First-principles data

formula & space group & case & experiment & functional & result \\
\hline
orthorhombic barium bromide iodide & Pnma & - & - & diffusion Monte Carlo on cohesion (with LDA's fixed nodes, against r2SCAN+rVV10) & diffusion Monte Carlo correction to the cohesive energy -0.02 eV atom⁻¹ \\
trigonal SnK$_2$As$_2$S$_6$ & P$\bar{3}$ & - & band gap 1.89 eV (powder, diffuse reflectance) & HSE & calculated band gap E$_g$ 1.9 eV \\
tetragonal Ir$_2$Ba$_3$O$_7$ & I4/mmm & - & - & r2SCAN+DMFT at 600 K & magnetic-ion character at the poorer band edge in DMFT, set to 0 if gapless or if a wide band determines the gap 0.00 % \\
K2CdZnF6 & P4/mmm & - & - & HSE & calculated minimum direct band gap 5.53 eV; calculated energy gap including spin-orbit interaction 5.51 eV \\
orthorhombic Pt$_4$Ca$_3$Ge$_4$ & Immm & - & - & r²SCAN & volumetric mass density 9.57 g/cc; signed distance to the hull of all other phases (positive above) 79 meV atom⁻¹; atomisation energy per atom 4.88 eV atom⁻¹; electronic DOS g(E$_F$) 0.42 per eV per atom \\
tetragonal Zn$_4$Co$_5$Mn & P4/mmm & double counting: fixed, bands: r2scan, kelvin: 600 & - & r2SCAN+DMFT at 600 K with a fixed double counting, paramagnetic & paramagnetic DMFT band gap 0.0 eV; DMFT long-time local moment along one axis in the paramagnetic state, maximum over sites 2.77 Bohr magnetons; largest instantaneous local magnetic moment along one axis from DMFT 3.14 Bohr magnetons \\
monoclinic V$_4$MnCoO$_{12}$ & C2 & - & - & r2SCAN+U & calculated band gap E$_g$ 1.9 eV \\
Mg4Nb2O9 & P-3c1 & - & volume 10.79 Å³/atom (diffraction) & r²SCAN & cell volume per atom 11 Å3/atom \\